TaScO4 (I41/a), shear strain of +3.38% between the [110] and [001] directions
functional: DFT-PBE
remark: doubtful
me*: 2.15 m₀

Sc2YN3 (Immm), ε_[100] = -0.5%, uniaxial
functional: DFT (r2SCAN)
strain energy: 0.408 meV per atom
uniaxial tensile stress (negative in compression): -1.829 GPa

CoFe5Te6 (P-3m1)
functional: MACE-MPA-0 (machine-learned potential)
modulus of rigidity (Hill average): 47.70 GPa
polycrystalline Young's modulus (Hill): 110.2 GPa
elastic stiffness constant C11: 106.7 GPa
elastic stiffness constant C12: 9.81 GPa
elastic stiffness constant C13: 32.84 GPa
elastic stiffness constant C33: 122.3 GPa

fluorite-type LaH2
functional: PBE+D3(BJ)
wavenumber of the lowest-lying optical phonon at the Brillouin zone centre (negative if imaginary): 834.4 1/cm

GeSnSTe (P4/mmm)
functional: DFT (r2SCAN)
heat of formation: -0.11 eV atom⁻¹

Ge4S5Se2Te (Cm)
functional: rSCAN
remark: doubtful: it includes the strain energy of another functional's geometry
heat of formation: -0.14 eV atom⁻¹

SnTi2Sr2BaO9 (P3m1), under biaxial strain of +2% in the (11-20) plane
functional: rigid-ion Morse (force field)
strain energy: 10.11 meV per atom
mean in-plane normal stress in the tension-positive convention: 6.161 GPa

CoFeB2 (I-4m2), under biaxial strain of -2.25% in the (001) plane
functional: WC
mean density of states in a window of roughly ±0.2 eV centred on EF: 0.547 states/eV per atom
degree of spin polarisation around EF: -41.74 %
maximum site-projected spin moment: 1.488 μB

AlNaTe2 (Amm2), at the lattice parameters of AgAlTe2
functional: r²SCAN+rVV10
mean density of states in a window of roughly ±0.2 eV centred on EF: 0.432 states/eV per atom
Fermi-surface average of vF: 4.718 10⁵ m/s

ZnCdSSe (Pmc21)
functional: DFT-PBEsol
volume: 23.4 A^3/atom

Fe2CdB2O7 (R-3c)
functional: DFT (r2SCAN)
net magnetic moment μ: 0.00 μB per atom

Ni2FeO4 (Fd-3m), under biaxial strain of -2.25% in the (001) plane
functional: SevenNet-0 (machine-learned potential)
strain energy: 4.249 meV per atom
mean in-plane normal stress in the tension-positive convention: -3.007 GPa

Cu2NiRu2 (Immm)
functional: SevenNet-0 (machine-learned potential)
remark: doubtful: it relaxed to a cell whose proportions differ from the given one's by over 8%
heat of formation: 0.16 eV atom⁻¹

GaAl2LaO6 (R3)
functional: DFT-PBEsol
Debye temperature ΘD from the average sound velocity: 604.5 K

Ru3TaC4 (Cmmm)
functional: vdW-DF-cx
computed E_gap: 0.00 eV

V2O5 (I4/mmm)
functional: DFT-PBEsol
volume: 15.2 A^3/atom
measured: V2O5 (Pmmn): volume 12.65 Å³/atom (diffraction)

SiGe (R-3m)
functional: DFT (r2SCAN)
me*: 0.24 m₀

Ni2PtCoCu4 (P4/mmm)
functional: DFT-PBEsol
mean density of states in a window of roughly ±0.2 eV centred on EF: 1.250 states/eV per atom
degree of spin polarisation around EF: -64.44 %
maximum site-projected spin moment: 1.634 μB

ReMo3S5Se3 (P3m1), under biaxial strain of +1.6% in the (0001) plane
functional: PBE+D3(BJ)
volume: 18.6 A^3/atom

KLaTi2O6 (P4/mmm), +3% uniaxial strain along [100]
functional: DFT (LDA)
strain energy: 8.815 meV per atom
uniaxial tensile stress (negative in compression): 8.180 GPa

ZrHfSi2O8 (P2)
functional: TPSS
me*: 0.95 m₀

NaLiTe2 (P63/mmc), +0.75% biaxial strain in the (0001) plane
functional: DFT-PBEsol
strain energy: 0.473 meV per atom
mean in-plane normal stress in the tension-positive convention: 0.409 GPa

GeHf3O8 (Amm2)
functional: MACE-MPA-0 (machine-learned potential)
volume: 12.0 A^3/atom

TaLuO4 (I-4m2)
functional: HSE06@PBE
computed minimum direct band gap: 5.018 eV

MnP-type FeP (Pnma), under biaxial strain of +1% in the (010) plane
functional: DFT-PBEsol
volume: 11.1 A^3/atom
measured: unstrained FeP (Pnma): volume 11.80 Å³/atom (diffraction)

HfC (Fm-3m), at the lattice parameters of HfN
functional: DFT-PBE
average nearest-neighbor distance: 2.267 Å
mean bond length between the C site and its 6 nearest neighbours: 2.267 Å

CSi9 (I-4)
functional: PET-OMat-S (machine-learned potential)
volume: 17.9 A^3/atom

Sn6Mn6Mg (P6/mmm), spin-paired calculation
functional: DFT-PBE
remark: doubtful
mean density of states in a window of roughly ±0.4 eV centred on EF: 1.656 states/eV per atom

Al4Sb3P (P-43m), under biaxial strain of -3% in the (001) plane
functional: DFT-PBEsol
strain energy: 14.51 meV per atom
mean in-plane normal stress in the tension-positive convention: -2.956 GPa

CSi5N8 (F-43m)
functional: rSCAN
remark: doubtful
hole conductivity effective mass (directional harmonic mean): 0.697 m₀

Mo2BC (I-4m2), under biaxial strain of +1% in the (001) plane
functional: DFT-PBEsol
volume: 10.0 A^3/atom

Al8P3As5 (Cm), Cm order with 46% unlike pairs
functional: DFT-PBE
hole conductivity effective mass (directional harmonic mean): 0.269 m₀